Calculations on KLaPdO3 [C2/m, #12] (+1.6% biaxial strain in the (010) plane, other dimensions held) with PBE yield an E(ε) − E(0) of 3.489 meV per atom and an average in-plane stress (tensile positive) of 2.276 GPa.
With mBJ, we obtain for w-BN (+1.5% biaxial strain in the (0001) plane, other dimensions held) a mh* (harmonic average over directions) of 0.723 m0.
Calculations on ReMoTe4 [P-6m2] with LDA yield a net magnetization of 0.00 μ_B/atom.
With MACE-MPA-0+D3(BJ) (machine-learned potential), we obtain for ordered Mg0.6Zn0.4O [I4/mmm, #139] a volume of 9.6 Å³ per atom.
With LDA, we obtain for ordered In0.6Ga0.4N [Cm, #8] (-0.75% uniaxial strain along [010]) a calculated energy gap of 0.25 eV.
With GFN1-xTB (tight binding), we obtain for Ge5C3 [P3m1] a lowest zone-center optical phonon frequency (negative if imaginary) of 37.99 cm⁻¹.
Calculations on LiBeSb [P63mc, #186] with PBEsol yield a cell length a of 4.139 Å, a lattice constant c of 6.701 Å, a density of 4.601 g/cm^3 and a mean nearest-neighbour (NN) spacing of 2.538 Å. Experiment gives it a = 4.154, c = 6.739 Å (diffraction).
Calculations on Mg4SnSiO8 [P3m1, #156] with MACE-MPA-0 (machine-learned potential) yield a volume of 11.8 Å³ per atom.